CsCl-type ZnAg, +1.5% shear deformation between [001] and [110] by r²SCAN => DOS within ~0.2 eV of EF 0.233 states/eV per atom, average Fermi velocity 14.72 10⁵ m/s, strain energy per atom 0.368 meV per atom, shear stress 0.725 GPa
BiPtGd [P4_2/mmc] by PBEsol => highest spin magnetic moment among all atomic sites 6.820 Bohr magnetons [measured: BiPtGd (half-Heusler (MgAgAs type), F-43m): ordered moment = 7.6 μB (for Gd, 0 K, neutron powder diffraction)]
ordered Ta0.5Nb0.5As0.5P0.5 [Pc], -0.8% equibiaxial strain in (010) by PBE => mean atomic volume 17 Å³/atom
RuLaBa2O6 [C2/m], at a pressure of 5 GPa by RPBE (remark: doubtful: it includes the strain energy of another functional's geometry) => ΔH relative to R-3 0.040 meV per atom
3C-SiC [F-43m], -0.5% equibiaxial strain in (001) by HSE06@PBE => calculated minimum direct band gap 5.766 eV [measured: unstrained SiC (cubic, F-43m): smallest direct gap = 6.0 eV (300 K)]
KC [I4_1/acd] by LDA => mean atomic volume 24 Å³/atom [measured: volume = 26.00 Å³/atom (diffraction)]
InTlN2 [P3m1], +1% equibiaxial strain in (10-10) by PBE => mean atomic volume 18 Å³/atom
Al7Pt3 [Im-3m], -1% equibiaxial strain in (110) by LDA => crystal density 7.929 g/cm^3, average nearest-neighbor distance 2.521 Å, shortest Pt–X distance (X in the first shell) 2.508 Å, maximum first-shell Pt–neighbour separation r_max 2.761 Å, strain perpendicular to the (110) plane 1.113 %